DFT results

compound, symmetry, system, method, remark, volume [Å³/atom], lab value
BaZnGe, P6₃/mmc, -, BEEF-vdW, -, 28.7, volume 27.68 Å³/atom (diffraction)
Y4AsBiSb2, Cmmm, -1.2% biaxial strain in the (001) plane, HSE06 hybrid DFT, -, 28.3, -
BaTiV2O8, P-3m1, -, PET-OMAD-S (machine-learned potential), -, 15.4, -
Al₂In₂N₂PAs, Pmm2, +1% biaxial strain in the (100) plane, MACE-MPA-0 (machine-learned potential), doubtful: it relaxed to a cell whose proportions differ from the given one's by over 8%, 17.7, -
Cr₂Co, Fd3̄m, -, DFT (PBEsol), -, 11.1, -
IrAgCu₂Al₄, P3m1, -, DFT (PBEsol), -, 14.9, -
YAgSeS, Cm, -, HSE06 hybrid DFT, -, 24.9, -
Sr₂CuRuFe₂Si₄, C222, -, r2SCAN+rVV10, -, 17.4, -
Hf2CSn, R3m, -, DFT-LDA, -, 16.6, -
Hf₂NS, P6₃/mmc, -, WC, -, 14.1, -
HfZr₂TiO₈, Pm, +1% biaxial strain in the (001) plane, r2SCAN meta-GGA, -, 20.0, -
Al₄AsSb₃, P3m1, -, PET-OMat-S (machine-learned potential), -, 28.5, -